## Ruddlesden-Popper rubidium tetrachlorocadmate
PET-MAD-S 1.6 (machine-learned potential) results
E_form: -1.91 eV per atom

## zirconium platinum selenide ZrPtSe4 in P2/m, No. 10, nanosheet, 1 layer
PET-OMat-S (machine-learned potential) results
remark: doubtful: it includes the strain energy of another functional's geometry
E_form: -0.78 eV per atom

## CuPt-ordered In2PAs in R3m
PBEsol results
E_form: -0.19 eV per atom

## Ga2NP in Pmn21
LDA results
E_form: -0.39 eV per atom

## scandium gold silicide ScAuSi in P-6m2, No. 187
r²SCAN results
E_form: -0.82 eV per atom

## GeC5Si2 in Cm, No. 8
PET-OMAD-S (machine-learned potential) results
E_form: 0.26 eV per atom

## Ti3SeS2 in Cm, No. 8
r²SCAN results
remark: doubtful: it includes the strain energy of another functional's geometry
E_form: -1.52 eV per atom

## Co2W2CSe in Pmn2_1, No. 31
PBEsol results
E_form: 0.27 eV per atom

## YTaO4 (yttrium orthotantalate) in P2_1/c, No. 14
PBE results
E_form: -3.23 eV per atom
measured: YTaO4 (M' monoclinic, P2/c): formation enthalpy -2067 kJ/mol (powder, 298 K, oxide melt solution calorimetry with literature oxide enthalpies)

## Pt2Pd2SiGe3 in Pm, No. 6
PBEsol results
E_form: -0.54 eV per atom

## Si3C2Ge in P2_1, No. 4
LDA results
E_form: 0.15 eV per atom

## eta-Pd2Zr4O
RPBE results
remark: doubtful: it includes the strain energy of another functional's geometry
E_form: -1.13 eV per atom

## Nb2ZrCN2 in I4/mmm, No. 139
MACE-MPA-0 (machine-learned potential) results
E_form: -0.99 eV per atom

## zirconium cobalt silicide ZrCo6Si6 in P6/mmm, No. 191
r2SCAN+rVV10 results
remark: doubtful: it includes the strain energy of another functional's geometry
E_form: -0.50 eV per atom

## Zr2SiGe in P2_1/m, No. 11
PW91 results
remark: doubtful: it includes the strain energy of another functional's geometry
E_form: -0.87 eV per atom

## TeSe in P4/mmm, No. 123
MS2 results
remark: doubtful: it includes the strain energy of another functional's geometry
E_form: 0.14 eV per atom